{"formula": "Ga3AlPSb3", "sg": "No. 38", "case": "lattice fixed to that of Ga3AlPAs3", "xc": "PET-OMat-S (machine-learned potential)", "remark": "without LO-TO splitting", "highest zone-center phonon [cm-1]": 426}
{"formula": "BaB2ZrS3O3", "sg": "No. 1", "xc": "PBE0-1/3", "bulk modulus [GPa]": 54}
{"formula": "B2 cobalt aluminide", "case": "+1.5% shear deformation between [001] and [110]", "xc": "HSE", "calculated band gap [eV]": 0.0, "experiment": "unstrained CoAl (Pm-3m): band gap = 0 eV (metallic, no gap)"}
{"formula": "MgBi2Te4", "sg": "No. 166", "xc": "mBJ", "calculated smallest direct gap [eV]": 1.073}
{"formula": "Rb2ZnGeSe4", "sg": "No. 121", "xc": "GGA-PBEsol", "hole mass (harmonic mean over directions) [m_e]": 0.582, "shear modulus (Hill average) [GPa]": 13.13, "Young's modulus (Hill average) [GPa]": 33.29, "elastic constant C11 [GPa]": 40.68, "elastic constant C12 [GPa]": 13.47}
{"formula": "ε-bismuth oxide", "sg": "No. 56", "case": "ε_biax = +1.5% in the (100) plane", "xc": "GGA-PBEsol", "lowest optical phonon at the zone centre (negative if imaginary) [cm⁻¹]": 30.90, "mean electronic relative permittivity": 5.842, "long-wavelength refractive index (mean over directions)": 2.417, "experiment": "unstrained Bi2O3 (P21/c): refractive index = 2.45 (at 589 nm)"}
{"formula": "Ga3Al4Sb7", "sg": "No. 119", "xc": "LC-ωPBE", "volume [Å³/atom]": 28}
{"formula": "CuNi3In4", "sg": "No. 229", "xc": "r2SCAN+rVV10", "density of states within about 0.2 eV of the Fermi level [states/eV per atom]": 0.340}
{"formula": "KRb3Pd2H4", "sg": "Amm2", "case": "-0.8% uniaxial strain along [010]", "xc": "MACE-MPA-0 (machine-learned potential)", "energy relative to the unstrained cell [meV/atom]": 0.148, "uniaxial stress, positive in tension [GPa]": -0.255}
{"formula": "HfNi4Ga", "sg": "No. 65", "xc": "BEEF-vdW", "formation energy [eV/atom]": -0.4}
{"formula": "Fe6Co4NiPd", "sg": "No. 12", "xc": "PBEsol+SOC", "density of states within about 0.4 eV of the Fermi level [states/eV per atom]": 0.985, "largest spin moment on one atom [μB]": 2.683, "largest orbital moment on one atom, in size [μB]": 0.069}
{"formula": "RbAlC2O6", "sg": "No. 148", "xc": "r2SCAN-L", "remark": "doubtful", "hole mass (harmonic mean over directions) [m_e]": 4.231}
{"formula": "Mg6Cu2Pd", "sg": "No. 164", "xc": "GGA-PBEsol", "density of states within about 0.2 eV of the Fermi level [states/eV per atom]": 0.308, "shear modulus (Hill average) [GPa]": 26.79, "Young's modulus (Hill average) [GPa]": 70.17, "elastic constant C11 [GPa]": 116.7, "elastic constant C12 [GPa]": 51.53, "elastic constant C13 [GPa]": 18.92}
{"formula": "Ta3HfW2", "sg": "No. 123", "xc": "r²SCAN", "density [g/cm³]": 16.86, "mean distance to the nearest neighbour [Å]": 2.803, "lattice constant a [Å]": 3.261, "lattice constant c [Å]": 10.09, "mean distance from the Hf site to its 8 nearest neighbours [Å]": 2.996}
{"formula": "Na2MnSnCl6", "sg": "No. 146", "xc": "PBEsol+DMFT", "largest lasting moment of a d shell in the paramagnet [μB]": 4.873, "largest instantaneous moment of a d shell [μB]": 4.886}
{"formula": "Mn2CoSn", "sg": "F-43m", "case": "+2% biaxial strain in the (111) plane", "xc": "optB88-vdW", "density of states within about 0.2 eV of the Fermi level [states/eV per atom]": 1.293, "mean Fermi velocity [10⁵ m/s]": 2.112}
{"formula": "TaAu", "sg": "No. 65", "xc": "GGA-PBEsol", "density of states within about 0.4 eV of the Fermi level [states/eV per atom]": 0.753}
{"formula": "Mg4InGaAs2N8", "sg": "No. 6", "xc": "GGA-PBEsol", "formation energy [eV/atom]": -0.5}
{"formula": "Pd2B", "sg": "No. 194", "xc": "r²SCAN", "lowest optical phonon at the zone centre (negative if imaginary) [cm⁻¹]": 40.77}
{"formula": "alpha-magnesium chloride", "sg": "No. 166", "xc": "PBEsol+D3(BJ)", "volume [Å³/atom]": 21, "experiment": "volume = 21.88 Å³/atom (diffraction)"}
{"formula": "γ′-TaCo3", "xc": "rev-vdW-DF2", "formation energy [eV/atom]": -0.3}
{"formula": "Zn3WN4", "sg": "No. 121", "xc": "r²SCAN", "formation energy [eV/atom]": -0.4}
{"formula": "In3Al2P2As3", "sg": "No. 160", "xc": "GGA-PBEsol", "lowest optical phonon at the zone centre (negative if imaginary) [cm⁻¹]": 34.63}
{"formula": "HfTaW2C4", "sg": "No. 65", "case": "lattice fixed to that of HfTaNb2C4", "xc": "HSE", "calculated band gap [eV]": 0.0}
{"formula": "TeO2", "sg": "Fdd2", "xc": "GGA-PBEsol", "remark": "doubtful: it relaxed to a cell whose proportions differ from the given one's by over 8%; without LO-TO splitting", "highest zone-center phonon [cm-1]": 702, "experiment": "TeO2 (P41212): highest zone-centre phonon = 786 cm⁻¹ (at 85 K, by Raman scattering, on a single crystal)"}
{"formula": "Rb2LiTlCl6", "sg": "No. 225", "xc": "PET-OMat-S (machine-learned potential)", "volume [Å³/atom]": 28}
{"formula": "TaNb3BiN3", "sg": "Cm", "xc": "GGA-PBEsol", "elastic Debye temperature [K]": 373.6}
{"formula": "HfMoSe2Te2", "sg": "P-6m2", "xc": "HSE", "calculated band gap [eV]": 0.0}
{"formula": "Cs2SnCd2Te4", "sg": "No. 12", "xc": "GGA-PBEsol", "volume [Å³/atom]": 37}
{"formula": "Li3Ga", "sg": "No. 225", "case": "ε_biax = -2.4% in the (110) plane", "xc": "MS2", "volume [Å³/atom]": 15}
{"formula": "Zn2STe", "sg": "P-4m2", "case": "-1.6% uniaxial strain along [001]", "xc": "MN12-L", "calculated band gap [eV]": 1.2, "experiment": "unstrained ZnS0.5Te0.5 (alloy): band gap = 2.36 eV"}
{"formula": "CsCaAt3", "sg": "P63/mmc", "xc": "GGA-PBEsol", "formation energy [eV/atom]": -1.6}